{"formula": "BiOsSe", "sg": "P2_1/c", "xc": "HSE06", "calculated minimum direct band gap [eV]": 1.504}
{"formula": "GaPtPd5La2", "sg": "Cm", "xc": "r²SCAN", "ΔHf [eV atom⁻¹]": -0.90}
{"formula": "YRhZn", "case": "(10-10) film, about 12 Å thick (on the ordered crystal's own axes), with Co for the outermost Rh", "xc": "r²SCAN", "density of electronic states g(E) within roughly 0.2 eV on either side of the Fermi level [states/eV per atom]": 0.444}
{"formula": "Al4Pd4Ca3", "sg": "I-42m", "case": "neutral Al_Pd, 33-atom host supercell", "xc": "r²SCAN", "mean outward NN displacement Δr around the defect [Å]": 0.067, "maximum displacement of a host atom from its unrelaxed position [Å]": 0.195}
{"formula": "NiAs-type AlAs", "sg": "P6_3/mmc", "case": "Ge_As, 1-in-36 replacement", "xc": "GGA-PBEsol", "ΔE_sub [eV]": 1.00}
{"formula": "(0 1 0) SnPb4Se2Te3 surface", "sg": "C2/m", "case": "8.9 Å thick film", "xc": "r²SCAN", "mean distance to the closest neighbouring atom [Å]": 2.933, "film thickness (nucleus to nucleus) [Å]": 7.248, "shortest interatomic contact [Å]": 2.745}
{"formula": "Ti3MoCo2Si3", "sg": "Amm2", "xc": "LDA", "remark": "doubtful: it includes the strain energy of another functional's geometry", "ΔHf [eV atom⁻¹]": -0.81}
{"formula": "PdHfSi", "sg": "Pnma", "xc": "PET-OMAD-S (machine-learned potential)", "cell volume per atom [Å³/atom]": 15.8, "lab value": "volume 16.05 Å³/atom (diffraction)"}
{"formula": "Sc8C4Sb2AsP", "sg": "Imm2", "xc": "PET-OMat-S (machine-learned potential)", "shear sound speed (polycrystalline) [km s⁻¹]": 3.597, "θD from the mean sound velocity [K]": 461.5}
{"formula": "AlMoTi2", "sg": "P4/mmm", "case": "neutral V_Mo, 32-atom host supercell", "xc": "HISS", "density of electronic states g(E) within roughly 0.4 eV on either side of the Fermi level [states/eV per atom]": 0.481}
{"formula": "Zn2Sn3CdO6", "sg": "Pm", "case": "Cl_O (site 3 of 6), 1-in-12 replacement", "xc": "HSE06+D3(BJ)", "calculated widest gap in the density of states around EF [eV]": 0.598, "calculated E_LUMO − E_HOMO [eV]": 0.000}
{"formula": "ZrS2", "sg": "R-3m", "case": "nanosheet, 1L", "xc": "rVV10", "ionization potential (IP) [eV]": 6.60, "lab value": "ZrS2 (P-3m1): ionisation energy 6.9 eV (single crystal, (001) face, photoemission threshold)"}
{"formula": "γ-GaSe", "case": "Ru_Ga (site 2 of 2), 1-in-14 replacement", "xc": "rVV10", "total magnetic moment per cell [μB]": 1, "highest spin magnetic moment among all atomic sites [μB]": 0.548}
{"formula": "scheelite-type ZrGeO4", "case": "Ni_Ge, 1-in-4 replacement", "xc": "r2SCAN+rVV10", "ΔE_sub [eV]": 4.92}
{"formula": "Hg2GeSiP4", "sg": "I-4", "xc": "r²SCAN", "calculated band gap [eV]": 1.00}
{"formula": "Pd3CoZr2Ge3", "sg": "Amm2", "xc": "PET-OMat-S (machine-learned potential)", "cell volume per atom [Å³/atom]": 16.4}